First-principles data

We ran r²SCAN on BaSrCo4O6 in C2/m and found that its average volume per atom is 13.9 A^3/atom.
When ScTiNi6 in P4/mmm is calculated with PBEsol, the average volume per atom is 11.7 A^3/atom.
When Ti2CoGa3 in P63/mmc is calculated with PBEsol, the average volume per atom is 14.1 A^3/atom.
We ran LDA on LaCuAl3 in Fmm2 and found that its average volume per atom is 18.7 A^3/atom.
We ran PET-OMat-S (machine-learned potential) on TiVWFe5Co4 in P1 and found that its average volume per atom is 11.5 A^3/atom.
When Sc3Cu2In in P4/mmm is calculated with PET-OMat-S (machine-learned potential), the average volume per atom is 19.0 A^3/atom.
We ran PET-OMAD-S (machine-learned potential) on Nb4W3Mo4 in C2/m and found that its average volume per atom is 16.1 A^3/atom.
When Cs2RhF6 in P-3m1 is calculated with SevenNet-0 (machine-learned potential), the average volume per atom is 19.7 A^3/atom.
When Ti2TaZn in P4/mmm is calculated with r²SCAN, the average volume per atom is 16.6 A^3/atom.
As measured, CrB (Cmcm) has a volume of 8.55 Å³/atom (diffraction). When tetragonal CrB in I41/amd is calculated with r²SCAN, the average volume per atom is 8.2 A^3/atom.
When MgSn2O3 in Pmmn is calculated with r2SCAN+D3(BJ), the average volume per atom is 17.1 A^3/atom.
We ran PBEsol on Co2NiCu in P3m1 and found that its average volume per atom is 10.6 A^3/atom.